{"compound": "KTeO3", "space_group": "Fm-3m, no. 225", "method": "r²SCAN+rVV10", "net moment [μB per atom]": 0.00}
{"compound": "gadolinium iron boride (Gd2FeB6)", "space_group": "Pmma, no. 51", "method": "PBE", "bulk modulus [GPa]": 181}
{"compound": "CsCrBr2Cl", "space_group": "Cc, no. 9", "method": "r²SCAN+U", "energy of formation [eV per atom]": -1.55}
{"compound": "platinum tin iodide (PtSnI6)", "space_group": "P42/mcm, no. 132", "method": "r²SCAN+rVV10", "energy of formation [eV per atom]": -0.08}
{"compound": "K3WOHS4", "space_group": "Pmn21", "method": "r²SCAN+rVV10", "volume [Å³ per atom]": 24.2}
{"compound": "Mn2(CO3)(SeO3)", "space_group": "P21/m, no. 11", "method": "r²SCAN+U", "largest atomic moment [μB]": 4.28, "magnetisation [T]": 0.00, "lead of parallel spins over the best other order [meV per magnetic atom]": -18}
{"compound": "strontium cobalt iron oxide (Sr4Co2Fe2O11)", "space_group": "Pmm2, no. 25", "method": "r2SCAN", "energy of formation [eV per atom]": -2.16}
{"compound": "magnesium beryllium oxide (MgBe2O3)", "space_group": "Cc, no. 9", "method": "r2SCAN", "net moment [μB per atom]": 0.00}
{"compound": "lithium beryllium zinc arsenide (Li3BeZn2As3)", "space_group": "P3m1, no. 156", "method": "HSE06", "theoretical least direct gap [eV]": 2.12}
{"compound": "Nb5C4S", "space_group": "R-3m, no. 166", "method": "PBE", "net moment [μB per atom]": 0.00}
{"compound": "LaAgAs2", "space_group": "Pnma", "method": "r2SCAN", "energy of formation [eV per atom]": -0.96}
{"compound": "ScVCO2", "space_group": "P21/m, no. 11", "method": "r²SCAN+rVV10", "density [g/cm³]": 4.42, "cohesive energy [eV/atom]": 6.54}
{"compound": "lutetium iron hafnium oxide (LuFe4Hf3O12)", "space_group": "Pc, no. 7", "method": "r²SCAN+U", "volume [Å³ per atom]": 11.3}
{"compound": "Sr3BiO3Br3", "space_group": "P31m, no. 157", "method": "HSEsol", "energy of formation [eV per atom]": -2.04}
{"compound": "nickel chromium vanadium oxide (NiCrVO5)", "space_group": "C2/c, no. 15", "method": "r2SCAN", "theoretical band gap [eV]": 1.15}
{"compound": "magnesium titanium oxide (MgTi2O4)", "space_group": "Fd-3m, no. 227", "method": "r2SCAN", "remark": "the magnetic order is undecided", "largest atomic moment [μB]": 0.65, "size of the spin polarisation at Fermi level [%]": 83}
{"compound": "Na2ScInBr6", "space_group": "C2/m", "method": "HSE06", "theoretical band gap [eV]": 2.19}
{"compound": "rhombohedral perovskite LaCuO3", "method": "PBE, unrelaxed", "spin polarisation of a current along its best direction in PBE [%]": 0.0, "largest site moment in PBE [μB]": 0.00}
{"compound": "rubidium protactinium sulfide (RbPaS3)", "space_group": "Pm-3m, no. 221", "method": "r²SCAN+rVV10", "Debye mean of the sound speeds [km/s]": 2.88, "highest sound speed in any direction [km/s]": 5.81, "lowest sound speed in any direction [km/s]": 2.08, "acoustic impedance of a polycrystal [MRayl]": 23.4, "least lattice thermal conductivity at 300 K by Cahill's model [W/(m K)]": 0.57}
{"compound": "iron rhodium oxide (Fe2Rh3O8)", "space_group": "C2/m, no. 12", "method": "r²SCAN+U", "volume [Å³ per atom]": 11.7}
{"compound": "potassium cobalt oxide (K3CoO4)", "space_group": "I-42m, no. 121", "method": "r2SCAN", "density [g/cm³]": 2.77, "energy above competing phases [meV/atom]": 69, "cohesive energy [eV/atom]": 3.68}
{"compound": "FeTeCl7", "space_group": "P1, no. 1", "method": "r²SCAN+rVV10", "volume [Å³ per atom]": 28.0, "lab value": "volume 29.35 Å³/atom (diffraction)"}
{"compound": "thallium lead selenide (Tl4Pb3Se5)", "space_group": "R-3m, no. 166", "method": "HSE06", "theoretical band gap [eV]": 0.18}
{"compound": "rubidium manganese arsenide (RbMnAs)", "space_group": "P4/nmm, no. 129", "method": "PBE", "largest atomic moment [μB]": 3.43, "magnetisation [T]": 0.00, "size of the spin polarisation at Fermi level [%]": 0.0, "lead of parallel spins over the best other order [meV per magnetic atom]": -301}
{"compound": "CuBS2", "space_group": "I-42d", "method": "r²SCAN+rVV10", "volume [Å³ per atom]": 13.9}
{"compound": "silver zirconium fluoride (AgZrF6)", "space_group": "P-1, no. 2", "method": "HSE06", "theoretical band gap [eV]": 2.95}
{"compound": "lithium scandium carbide (LiScC)", "space_group": "Pnma, no. 62", "method": "HSE06", "theoretical band gap [eV]": 0.91}
{"compound": "BaCr(CO3)2", "space_group": "I4/m, no. 87", "method": "r²SCAN+U", "largest atomic moment [μB]": 2.85, "magnetisation [T]": 0.00, "lead of parallel spins over the best other order [meV per magnetic atom]": -328}
{"compound": "WMoCl4F2", "space_group": "Cm", "method": "r²SCAN+rVV10", "volume [Å³ per atom]": 20.3}
{"compound": "orthorhombic gadolinium chromite", "method": "PBE+U", "volume [Å³ per atom]": 11.5, "lab value": "volume 11.13 Å³/atom (diffraction)"}
{"compound": "lithium tungsten oxide (Li2WO4)", "space_group": "I-4, no. 82", "system": "non-spin-polarized", "method": "PBE", "energy of formation [eV per atom]": -2.24, "lab value": "Li2WO4 (trigonal, R-3): formation enthalpy -1604 kJ/mol"}
{"compound": "Cs2CoVO5", "space_group": "P21", "method": "r2SCAN", "volume [Å³ per atom]": 20.6}